Calculated properties

At the TPSSh level, a P(S) center (site 4 of 8) in CdZnS2 [No. 6] (sublattice concentration 1/16) shows a theoretical largest Eg near the Fermi energy of 1.191 eV, a theoretical energy gap between occupied and unoccupied states of 0.000 eV, a total spin moment ms of the cell of 1 Bohr magnetons and a largest on-site spin moment of 0.274 Bohr magnetons.
According to r²SCANh, Ta substituting for W in WOCl4 [I4] (1 in 5) has a theoretical largest Eg near the Fermi energy of 2.403 eV, a theoretical energy gap between occupied and unoccupied states of 0.288 eV, a total spin moment ms of the cell of 1 Bohr magnetons and a largest on-site spin moment of 0.181 Bohr magnetons.
According to HSE06, Fr5RbH2Cl4 [Cm] (close pair) has a theoretical largest Eg near the Fermi energy of 3.631 eV, a theoretical energy gap between occupied and unoccupied states of 3.631 eV and a binding energy Eb of the defect pair (negative for attraction) of -0.018 eV.
At the evGW0@r²SCAN level, a neutral He(i) center in Ba3SiO5 (tribarium silicate) [No. 215] (simulation box of 36 atoms) (remark: doubtful: the cells may differ in a second way, such as a distortion that only some of them made, so their differences needn't come from the stated change) shows a theoretical largest Eg near the Fermi energy of 4.796 eV and a theoretical energy gap between occupied and unoccupied states of 4.796 eV.
According to vdW-DF-cx, vanadium on the Sn site in Ta2SnO6 [No. 15] (sublattice concentration 1/4) (remark: doubtful) has a theoretical largest Eg near the Fermi energy of 1.359 eV.
According to GW (G0W0 from r²SCAN), a Fe(Mo) center (site 2 of 2) in Zn3Mo2O9 [No. 11] (sublattice concentration 1/4) has a theoretical largest Eg near the Fermi energy of 3.351 eV and a theoretical energy gap between occupied and unoccupied states of 3.351 eV.
According to LDA, a Cs(K) center in K2IrF6 (potassium hexafluoroiridate(IV)) [No. 164] (sublattice concentration 1/6) has a theoretical largest Eg near the Fermi energy of 2.483 eV and a theoretical energy gap between occupied and unoccupied states of 0.000 eV.
At the HSE06 level, Ge substituting for Sn in SnTi3O7 [P21/m] (1 in 4) shows a theoretical largest Eg near the Fermi energy of 2.688 eV and a theoretical energy gap between occupied and unoccupied states of 2.688 eV.
At the HSE06 level, vanadium on the Mo site in MoN2 (molybdenum dinitride) [No. 187] (sublattice concentration 1/12) shows a theoretical largest Eg near the Fermi energy of 1.108 eV and a theoretical energy gap between occupied and unoccupied states of 0.000 eV.
At the HSE06 level, Ga substituting for Ge (site 2 of 3) in Sn2Ge3Si7 [Pm] (1 in 6) shows a theoretical largest Eg near the Fermi energy of 0.604 eV and a theoretical energy gap between occupied and unoccupied states of 0.000 eV.
When undoped ScNbO4 (monoclinic wolframite-type, P2/c) is measured, the band gap is 4.8 eV (powder, UV-vis diffuse reflectance). At the r2SCAN level, an Y(Sc) center in monoclinic wolframite scandium niobate (sublattice concentration 1/4) shows a theoretical largest Eg near the Fermi energy of 4.012 eV and a theoretical energy gap between occupied and unoccupied states of 4.012 eV.
At the r2SCAN level, a neutral Te(i) center in Be5Zn5S8Te2 [No. 8] (simulation box of 40 atoms) shows a theoretical largest Eg near the Fermi energy of 1.388 eV and a theoretical energy gap between occupied and unoccupied states of 1.388 eV.
According to HSE06, BaZrSiO5 [No. 15] has a theoretical largest Eg near the Fermi energy of 5.695 eV and a theoretical energy gap between occupied and unoccupied states of 5.695 eV.
At the PBEsol level, a Mg(Si) center in cubic calcium metasilicate perovskite (sublattice concentration 1/8) shows a theoretical largest Eg near the Fermi energy of 4.544 eV.
Experimentally, undoped KTaO3 (Pm-3m) has a band gap of 3.55 eV (295 K, spectroscopic ellipsometry). At the PBE0 level, a S(O) center in cubic perovskite potassium tantalate (sublattice concentration 1/24) shows a theoretical largest Eg near the Fermi energy of 3.739 eV and a theoretical energy gap between occupied and unoccupied states of 3.739 eV.
At the HSE06 level, Ca4PrB3O10 [No. 8] (remark: doubtful) shows a theoretical largest Eg near the Fermi energy of 5.005 eV.